DFT results

- TlScS2 [P63/mmc]: DFT-r2SCAN calculated energy band gap 1.20 eV [experimental value: band gap 1.51 eV (optical)]
- CaCuIn2 [No. 63]: DFT-r2SCAN total magnetic moment per atom 0.00 μB per atom
- C49-TiSi2: DFT-r2SCAN middle principal plasma frequency normalised by the highest 0.97, solar absorptivity of a planar surface 47 %, daylight transmittance at a film thickness of 10 nm 18.7 %, localized surface plasmon resonance quality factor −ε1/ε2 at 555 nm 0.00, reflectance at 555 nm 51 %, polarised reflectance contrast ΔR at 555 nm 8 points
- monoclinic ZrO2: PBE0 high-frequency relative permittivity 4.50, lowest zone-centre optical mode frequency 104 cm-1, highest zone-centre vibrational frequency including the LO shift 818 cm-1 [experimental value: ZrO2 (phase not stated): electronic permittivity 4.8 (from refractive index squared)]
- NaBa3O2 [No. 11]: isotropic Eliashberg theory in r²SCAN (remark: relaxed again into space group Cmcm) isotropic Migdal–Eliashberg critical temperature 0.0 K
- MgCdTeS [No. 160]: AMSET without the carriers' screening of phonons (r²SCAN's bands fitted to HSE06's, with spin-orbit coupling) hole mobility at 600 K (AMSET) 24 cm² V⁻¹ s⁻¹, AMSET power factor S²σ at optimal hole doping at 600 K 5.8 μW/(cm K²), Seebeck coefficient calculated with AMSET at 600 K and a hole concentration of 10¹⁹ cm⁻³ 329 μV K⁻¹, ZT_max (p-type, T = 600 K, κph assumed) 0.30, second-best-axis μp at 600 K computed with AMSET 36 cm² V⁻¹ s⁻¹, inverse hole lifetime due to polar phonons in the impurity-free crystal at 600 K 162.1 per ps
- magnetoplumbite-type SrAl12O19: DFT-HSE06 calculated smallest direct gap 6.57 eV [experimental value: band gap 7.6 eV (magnetoplumbite, approximate)]
- perovskite KTaO3: r²SCANh total magnetic moment per atom 0.00 μB per atom
- In3GaSb4 [P-43m]: r²SCAN+rVV10 with the gap of HSE06, with independent particles extinction coefficient κ of the film at a wavelength of 365 nm 1.85, film RI at 365 nm 3.97
- La2WO6 [No. 31]: DFT-r2SCAN E_f -3.27 eV atom⁻¹ [experimental value: La2WO6 (phase not stated): formation enthalpy -2807 kJ/mol]
- Sr3CrSe5 [P63/mcm]: DFT-r2SCAN E_f -1.72 eV atom⁻¹
- Li2BaGeSe4 [No. 121]: DFT-HSE06 largest eigenvalue of the κl tensor at 300 K (HSE06 + BTE) 2.19 W/(m K)